Computed values

## PdTeO3 (P21/m)
DD-r2SCANH results
calculated energy band gap: 2.29 eV

## KAlSiO4 (I-4), (110) biaxial strain, ε∥ = +3.6%, ε⊥ = 0
HSE06 hybrid DFT results
calculated energy band gap: 6.00 eV

## AgInGa (Ima2)
HSE06 hybrid DFT results
calculated energy band gap: 0.00 eV

## h-boron nitride (P63/mmc), sheared by +4.5% between the [0001] and [1-100] axes
DD-PBE0 results
calculated energy band gap: 6.32 eV
observed: unstrained BN (h-BN, P63/mmc): band gap = 5.97 eV (approximate)

## SrAl2TiO6 (R-3), same cell size and shape as BaAl2TiO6
DD-r2SCANH results
calculated energy band gap: 6.68 eV

## NaHg2GaTe4 (I-42m), same cell size and shape as AgHg2GaTe4
HSE06 hybrid DFT results
calculated energy band gap: 1.10 eV

## ZnIr2Ga (Fm-3m), same cell size and shape as ZnCo2Ga
N12 results
calculated energy band gap: 0.00 eV

## silicon carbide (Imm2), pressure: 2 GPa
HSE06 hybrid DFT results
calculated energy band gap: 1.03 eV
observed: SiC (4H, P63mc) at ambient pressure: band gap = 3.27 eV (298 K)

## InAlB2P4 (Pmm2), pressure: 5 GPa
GW (G0W0@HSE06) results
calculated energy band gap: 1.02 eV

## AgGa2AsTe2 (I-4m2)
HSE06 hybrid DFT results
calculated energy band gap: 0.65 eV

## SnPt2S2Te2Se2 (Cm)
HSE06+D3(BJ) results
remark: doubtful: it relaxed to a cell whose proportions differ from the given one's by over 8%
calculated energy band gap: 0.00 eV

## cinnabar-type cadmium telluride
DD-RSH-CAM results
calculated energy band gap: 0.99 eV
observed: CdTe (F-43m): band gap = 1.47 eV (direct)

## zincblende cadmium selenide, (110) biaxial strain, ε∥ = -3%, ε⊥ = 0
mBJ results
calculated energy band gap: 1.94 eV
observed: unstrained CdSe (sphalerite, F-43m): band gap = 1.7 eV (300 K, direct)

## OsTlOCl4 (C2/m), under biaxial strain of +3% in the (100) plane
SCAN+rVV10 results
calculated energy band gap: 0.00 eV

## lithium indium selenide (I-42d), same cell size and shape as LiGaSe2
HSE06 hybrid DFT results
calculated energy band gap: 2.76 eV
observed: unstrained LiInSe2 (Pna21): band gap = 2.83 eV (300 K, UV-vis-NIR transmission)

## LaTiNi2Zn (I-4m2)
DFT (PBEsol) results
calculated energy band gap: 0.00 eV